According to DFT-r2SCAN, orthorhombic Si₅C₃Ge₂ [Imm2, No. 44] has a density of states within about 0.2 eV of the Fermi energy of 0.136 states/eV per atom.
According to DFT-PBE, monoclinic ruthenium niobium vanadium nitride Ru₂NbVN₄ [Cm, No. 8] ((001) plane strained biaxially by -1.2%) has a longest center-to-vertex distance in the Ru coordination polyhedron of 2.228 Å and a strain perpendicular to the (001) plane of 1.325 %.
According to DFT-PBE, MnP-type NiSi (remark: doubtful: it includes the strain energy of another functional's geometry) has an E_f of -0.47 eV atom⁻¹. In experiments on it, the formation enthalpy is -0.447 eV/atom (298 K).
At the DFT-PBE level, tetragonal zirconium ruthenium nitride ZrRuN₂ [P4/mmm, No. 123] (constrained to the ZrCrN₂ lattice) shows a magnetic moment per atom of 0.13 μB/atom.
At the revPBE+D3 level, rhombohedral magnesium zinc oxide MgZnO₂ [R3m, No. 160] ((0001) plane strained biaxially by -1.2%) shows an E(ε) − E(0) of 2.343 meV/atom and an avg. in-plane stress (+ = tension) of -2.716 GPa.
According to LAK, tetragonal Ti₂RuCu intermetallic [P4mm, No. 99] has a density of states within about 0.2 eV of the Fermi energy of 0.835 states/eV per atom and a ⟨vF⟩ of 2.875 10⁵ m/s.
According to DFT-PBE, B20 MnGe ((001) plane strained biaxially by +0.75%) has a magnetic moment per atom of 1.01 μB/atom. In the lab, unstrained MnGe (cubic B20 (FeSi type), P213) shows a saturation moment per atom of 1 μB (ceramic, high-field magnetisation).
According to r2SCAN+rVV10, trigonal Zr₄S₃Se₅ [P3m1, No. 156] (remark: doubtful: it includes the strain energy of another functional's geometry) has an E_f of -1.48 eV atom⁻¹.
At the MACE-MPA-0 (machine-learned potential) level, VNb2CN2 [P-6m2] shows a G_Hill of 104.0 GPa, a Hill-averaged Young's modulus of 278.3 GPa, a C11 of 449.9 GPa, a C12 of 190.9 GPa, a C13 of 192.1 GPa and a C33 of 526.8 GPa.
At the DFT-r2SCAN level, β-Sn [I41/amd] shows a crystallographic density Dx of 7.143 g/cm3, a mean nearest-neighbor separation of 3.041 Å, a lattice parameter a of 5.867 Å, a c of 3.207 Å and a shortest Sn nearest-neighbor distance of 3.041 Å. In experiments on it, the density is 7.3 g/cm³ (white tin, 293 K) and a = 5.832, c = 3.182 Å (tetragonal, powder, 298 K, X-ray diffraction).
At the MACE-MPA-0 (machine-learned potential) level, trigonal CdSiNSb [P3m1, No. 156] shows a frequency of the lowest Γ-point optical mode (negative values denote imaginary frequencies) of 66.20 1/cm.
At the DFT-r2SCAN level, 2H-TaS2 [P63/mmc] shows a density of states within about 0.2 eV of the Fermi energy of 0.711 states/eV per atom.